Computed values

We ran DFT (r2SCAN) on MgCd3ZnTe5 (Cm) (-1% biaxial strain in the (001) plane) and found that its hole effective mass (harmonic mean over directions) is 0.265 m_0, its E_strain is 1.282 meV/atom and its avg. in-plane stress (+ = tension) is -0.567 GPa.
We ran DFT (LDA) on α-quartz SiO2 (P3221) and found that its ε∞ (isotropic average) is 2.497, its orientationally averaged refractive index in the long-wavelength limit is 1.580 and its optical birefringence (extraordinary minus ordinary) is 0.010. Experiment gives SiO2 (P3221) an electronic permittivity of 2.4 (α-quartz), a refractive index of 1.542 (quartz, red light) and a size of the birefringence of 0.009 (quartz, approximate value).
When SnZnN2 (R3m) (in the ZnGeN2 lattice) is calculated with PET-OMAD-S (machine-learned potential), the lowest zone-centre optic mode frequency (negative when imaginary) is 57.15 1/cm.
We ran DFT (r2SCAN) on CdPb3S4 (Pmmm) (+2% biaxial strain parallel to (001), zero out-of-plane strain) and found that its E_strain is 8.046 meV/atom and its avg. in-plane stress (+ = tension) is 2.590 GPa.
We ran MACE-MPA-0 (machine-learned potential) on cubic TiSrO3 (Pm-3m) ([111] axis strained uniaxially by +1.5%) and found that its mean atomic volume is 12.4 Å³ per atom. When unstrained TiSrO3 (Pm-3m) is measured, the volume is 11.91 Å³/atom (diffraction).
When AuSbS2 (C2/m) (at 4 GPa) is calculated with DFT-PBE, the density of states at the Fermi energy is 0.235 states/eV per atom.
When Ru3PbO8 (C2/m) ([001] axis strained uniaxially by -1%) is calculated with DFT-PBEsol, the density of states N(E) averaged over approximately EF ± 0.4 eV is 0.593 states/eV per atom, the E_strain is 0.362 meV/atom and the uniaxial stress σ (positive in tension) is -0.954 GPa.
We ran DFT (LDA) on ordered CuIn0.5Ga0.5S2 (I-4) and found that its mean atomic volume is 19.1 Å³ per atom.
We ran DFT-PBEsol on ordered LiFeP0.5As0.5 (P4mm) ([001] axis strained uniaxially by -0.75%) and found that its density of states N(E) averaged over approximately EF ± 0.2 eV is 0.567 states/eV per atom.
We ran DFT-PBEsol on MgZnO2 (P3m1) (+1.5% biaxial strain in the (0001) plane) and found that its mean atomic volume is 12.0 Å³ per atom.
When TaNbC (P3m1) (+1.2% uniaxial strain along [1-100]) is calculated with PET-OMAD-S (machine-learned potential), the E_strain is 1.636 meV/atom and the uniaxial stress σ (positive in tension) is 3.212 GPa.
When AlCo (P2_13) is calculated with DFT-PBE, the total magnetic moment per atom is 0.16 μ_B/atom.
We ran DFT-PBEsol on RuNbO4 (I-4m2) and found that its mean atomic volume is 11.7 Å³ per atom.
When ordered W0.75Mo0.25S2 (P-6m2) is calculated with rVV10, the hole effective mass (harmonic mean over directions) is 0.726 m_0, the arithmetic mean of the Voigt and Reuss shear moduli is 38.17 GPa, the Hill Young's modulus EH is 94.30 GPa, the single-crystal elastic constant C11 is 221.5 GPa and the single-crystal elastic constant C12 is 53.64 GPa.
When Rb2GeSe3 (C2/m) (-2.4% uniaxial strain along [001], other dimensions held) is calculated with DFT (LDA), the conduction-band effective mass is 0.92 m_0.
When GaInTe3 (R32) is calculated with DFT-PBE, the calculated E_gap is 0.00 eV.